Computed values

Formula	Space group	Case	Functional	Remark	Result	observed
tetragonal TaAlC2	#123	-	DFT-HSE06	-	K_0 282 GPa	-
NiAs-type magnesium selenide	-	(0001) in-plane biaxial strain of +3%	DFT-HSE06	-	calculated minimum direct energy gap 2.844 eV	unstrained MgSe (zincblende, F-43m): band gap 4.0 eV
cubic BNbO4	#216	(001) in-plane biaxial strain of +1%	DFT-r2SCAN	-	cell volume per atom 18 Å3/atom	unstrained BNbO4 (I41/amd): volume 8.81 Å³/atom (diffraction)
orthorhombic Cd3Zn2Se2Te3	#44	-	Stillinger-Weber (force field)	-	K_0 50 GPa	-
CaPdZnGa	R3m	-	DFT-PBEsol	-	single-crystal elastic constant C13 26.46 GPa; single-crystal elastic constant C33 65.64 GPa; single-crystal elastic constant C44 19.61 GPa; Drude plasma energy ħω_p averaged over directions 5.665 eV; ħω_p,ab 6.498 eV; unscreened plasma frequency along c 3.440 eV	-
orthorhombic AgInC4P2N2	#35	-	PET-OMAD-S (machine-learned potential)	-	enthalpy of formation 0.9 eV atom⁻¹	-
Sr2TeS	P4/mmm	-	PET-OMat-S+D3(BJ) (machine-learned potential)	-	cell volume per atom 32 Å3/atom	-
orthorhombic molybdenum (Mo)	#66	-	DFT-r2SCAN	-	cell volume per atom 16 Å3/atom	Mo (Im-3m): volume 15.59 Å³/atom (diffraction)
monoclinic Fe3Ni2	#12	-	PBEsol+SOC	-	density of electronic states g(E) within roughly 0.2 eV on either side of the Fermi level 1.143 states/eV per atom; maximum local spin moment 2.503 μB; maximum absolute m_orb over all atomic sites 0.049 μB	Fe0.6Ni0.4 (alloy, Fm-3m): ordered moment 2.44 μB (polycrystal, for Fe, 298 K, disordered, neutron scattering)
tetragonal lead(IV) sulfide (PbS2)	#140	-	r²SCAN+SOC	-	cell volume per atom 24 Å3/atom	-
NbW3Mo2C3	P3m1	-	PET-MAD-S 1.6 (machine-learned potential)	-	G_Hill 120.8 GPa; E_VRH 316.2 GPa; single-crystal elastic constant C11 438.7 GPa; single-crystal elastic constant C12 177.8 GPa; single-crystal elastic constant C13 197.1 GPa; single-crystal elastic constant C33 465.9 GPa	-
monoclinic aluminium arsenate (AlAsO4)	#4	lattice fixed to that of AlPO4	PBEsol+D3(BJ)	-	calculated minimum direct energy gap 4.411 eV	-
Mg2Pb4S3Se3	Cm	-	rev-vdW-DF2	doubtful: it includes the strain energy of another functional's geometry	enthalpy of formation -0.8 eV atom⁻¹	-
hexagonal AgPdH3	#194	-	DFT-r2SCAN	-	wavenumber of the lowest-lying optical phonon at the Brillouin zone centre (negative if imaginary) -491.8 cm^-1	-
Mo3In	P4/mmm	-	SOGGA	-	calculated energy band gap 0.0 eV	-
rhombohedral CaZrN2	#166	pressurized to 3 GPa	DFT-r2SCAN	-	lattice constant a 3.296 Å; cell parameter along the c axis 16.72 Å; density ρ 5.044 g cm⁻³; avg. NN distance r_NN 2.307 Å; d_min(Ca–first shell) 2.478 Å; maximum first-shell bond length around calcium 2.478 Å	-
monoclinic Li2Ba2ZrS5	#12	-	BEEF-vdW	-	cell volume per atom 24 Å3/atom	-
trigonal Zr5TiO3	#157	-	SCAN	-	density of electronic states g(E) within roughly 0.4 eV on either side of the Fermi level 0.337 states/eV per atom	-
MgCdTe2	I-42d	-	DFT-r2SCAN	-	lattice constant a 6.505 Å; cell parameter along the c axis 13.04 Å; density ρ 4.717 g cm⁻³; avg. NN distance r_NN 2.808 Å	-
rhombohedral barium titanium sulfide (BaTiS3)	#167	-	PET-OMat-S (machine-learned potential)	-	highest Γ-point phonon frequency of the simulation cell 399.7 cm^-1	-
cubic TiAuZn2	#225	-	MACE-MPA-0 (machine-learned potential)	-	G_Hill 59.14 GPa; E_VRH 152.1 GPa; single-crystal elastic constant C11 160.1 GPa; single-crystal elastic constant C12 97.63 GPa; single-crystal elastic constant C44 90.53 GPa; VRH Poisson's ratio 0.286	-
trigonal Hf2SnS6	#164	pressurized to 1.5 GPa	M08-HX	-	calculated minimum direct energy gap 5.007 eV	-
Bi4S4I3Cl	P3m1	-	HSE06+D3(BJ)	-	K_0 27 GPa	-
tetragonal Cs2TlVSe4	#121	pressurized to 0.5 GPa	DFT-r2SCAN	-	lattice constant a 8.515 Å; cell parameter along the c axis 7.726 Å; density ρ 4.962 g cm⁻³; avg. NN distance r_NN 2.694 Å; d_min(Tl–first shell) 3.065 Å; maximum first-shell bond length around thallium 3.065 Å	-
rhombohedral Y2AsTe	#166	lattice fixed to that of Y2PTe	SCAN	-	density of electronic states g(E) within roughly 0.2 eV on either side of the Fermi level 0.348 states/eV per atom; mean Fermi velocity ⟨v_F⟩ 6.588 10⁵ m/s	-
monoclinic Ge7C	#8	-	DFT-PBEsol	without LO-TO splitting	highest Γ-point phonon frequency 615 cm^-1	-
hexagonal AgYAl	#194	lattice fixed to that of MgYAl	DFT-r2SCAN	-	avg. NN distance r_NN 2.939 Å; average distance from the Ag site to its 3 nearest neighbors 2.765 Å	-
SrPdCu2	R-3m	-	DFT-PBEsol	doubtful	density of electronic states g(E) within roughly 0.2 eV on either side of the Fermi level 0.377 states/eV per atom	-
Ag2InScO4	P-3m1	-	MACE-MPA-0+D3(BJ) (machine-learned potential)	without LO-TO splitting	highest Γ-point phonon frequency 610 cm^-1	-
trigonal InAl3B2As6	#156	-	r²SCAN+D4	-	calculated energy band gap 0.0 eV	-
rhombohedral Zr2SnN	#160	-	DFT-HSE06	-	density of electronic states g(E) within roughly 0.2 eV on either side of the Fermi level 0.310 states/eV per atom; mean Fermi velocity ⟨v_F⟩ 7.593 10⁵ m/s	-
Si2N2O	Cmc21	-0.8% biaxial strain in the (100) plane	DFT-PBEsol	without LO-TO splitting	highest Γ-point phonon frequency 1050 cm^-1	-